* InBAsSb (space group R3m): PBE bulk modulus B 61 GPa
* ordered AlAs0.75Sb0.25 (space group R3m), at 8 GPa: LDA lowest q = 0 optical phonon frequency ν_opt (minus sign if imaginary) 39.81 cm-1
* Cu6AsPO8 (space group P23): SevenNet-l3i5 (machine-learned potential) lowest q = 0 optical phonon frequency ν_opt (minus sign if imaginary) -98.14 cm-1
* Ti2VWMn4 (space group R-3m): r2SCAN (remark: doubtful: it includes the strain energy of another functional's geometry) formation energy per atom -0.11 eV atom⁻¹
* BiIn2GaO6 (space group R3): PBE C13 101.0 GPa, C33 186.1 GPa, C44 49.73 GPa, isotropic Poisson ratio (VRH) 0.341, longitudinal sound velocity v_l (polycrystalline) 5.343 km s⁻¹, isotropic aggregate V_S 2.624 km s⁻¹
* BaMg2Pb2 (space group P4/nmm), (001) biaxial strain, ε = +0.75%: PBEsol relative change in the (001) interplanar spacing -0.633 %
* PtPdGeSi (space group Pm): PBEsol density of electronic states g(E) within roughly 0.2 eV on either side of the Fermi level 0.248 states/eV per atom
* rutile-type ZnF2, +1.5% uniaxial deformation along [001]: GW (G₀W₀@PBE) calculated band-gap energy 6.79 eV [expt.: unstrained ZnF2 (P42/mnm): band gap 7.0 eV]
* BiSbTe3 (space group R3m), at 8 GPa: PBEsol density of electronic states g(E) within roughly 0.2 eV on either side of the Fermi level 0.469 states/eV per atom
* In4N2PSb (space group Cm), (001) biaxial strain, ε = +1%: r2SCAN V/N 22.4 Å^3/atom
* MgGe2PbO5 (space group P3m1), at 0.5 GPa: rVV10 V/N 14.9 Å^3/atom
* BN (space group Fmm2), +2.4% uniaxial strain along [100]: GW (G₀W₀@PBE) calculated band-gap energy 5.02 eV [expt.: unstrained BN (hexagonal, P63/mmc): band gap 6.0 eV]
* SnSiN2O (space group Cc): MACE-MPA-0 (machine-learned potential) formation energy per atom -1.00 eV atom⁻¹
* AlTaO4 (space group Pnc2): HSE06 calculated min. direct gap 5.461 eV
* Pb2SnTiO6 (space group P4/mmm), at 6 GPa: PBEsol (remark: doubtful) m_e* 0.68 m0
* beta-NaS (space group P63/mmc), at 6 GPa: PBE (remark: doubtful) hole effective mass (harmonic mean over directions) 0.875 m0
* ordered Mg0.5Zn0.5O (space group R3m), (0001) biaxial strain, ε = +1.2%: PBE0@PBE calculated min. direct gap 4.149 eV [expt.: Mg0.5Zn0.5O (alloy, P63mc): band gap 4.5 eV (film)]
* ordered AuIn0.5Ga0.5O2 (space group C2/m), -2% uniaxial deformation along [001]: PET-MAD-S 1.6 (machine-learned potential) V/N 13.2 Å^3/atom
* MoRe3 (space group P6_3/mmc): LDA density of electronic states g(E) within roughly 0.2 eV on either side of the Fermi level 1.047 states/eV per atom
* AlAsO4 (space group I-4): PBEsol lowest q = 0 optical phonon frequency ν_opt (minus sign if imaginary) 135.2 cm-1, ε_∞ (isotropic average) 2.438, mean long-wavelength refractive index 1.562, optical anisotropy Δn (n_e − n_o) 0.010 [expt.: AlAsO4 (trigonal, P3121): refractive index 1.596 (at 589.6 nm)]
* Sc3Ga3AlN7 (space group Cm): PET-MAD-S 1.6 (machine-learned potential) formation energy per atom -1.20 eV atom⁻¹
* CoFe (space group Cmmm): PBE density of electronic states g(E) within roughly 0.2 eV on either side of the Fermi level 0.856 states/eV per atom, spin polarisation near the Fermi level -64.44 %, maximum site-projected spin moment 2.614 μB [expt.: CoFe (Pm-3m): ordered moment 2.9 μB (for Fe, ordered alloy, neutron diffraction and magnetometer)]
* NbV2Si6 (space group C222), at 6 GPa: PBE density of electronic states g(E) within roughly 0.2 eV on either side of the Fermi level 0.473 states/eV per atom
* AgAl7 (space group R-3m), constrained to the CuAl7 lattice: PBE mean nearest-neighbour (NN) spacing 2.780 Å, average nearest-neighbor distance at the 12-coordinate Ag site 2.821 Å
* CaPdCoSb2 (space group I-4m2), constrained to the CaPdCoAs2 lattice: PBE density of electronic states g(E) within roughly 0.4 eV on either side of the Fermi level 0.645 states/eV per atom, maximum site-projected spin moment 0.768 μB
* TiWAl4 (space group Amm2): EAM (force field) bulk modulus B 72 GPa
* WNbS3Se, atomically thin sheet, -0.75% in-plane uniaxial strain perpendicular to the shortest lattice vector: LDA density of electronic states g(E) within roughly 0.2 eV on either side of the Fermi level 0.533 states/eV per atom
* WGeSi2O8 (space group C2/m): PBE calculated band-gap energy 0.00 eV
* K2NiF4-type Ba2ZrO4: PBEsol ε_s 36.1
* cubic SrTiO3, +2.4% uniaxial deformation along [111]: PBEsol strain energy per atom 6.126 meV atom⁻¹, uniaxial stress (+ tensile, − compressive) 6.744 GPa
* GeSSe, atomically thin sheet: RPBE (remark: doubtful) ionisation energy 5.68 eV
* Mo2HfCN2 (space group P3m1): WC density of electronic states g(E) within roughly 0.2 eV on either side of the Fermi level 0.472 states/eV per atom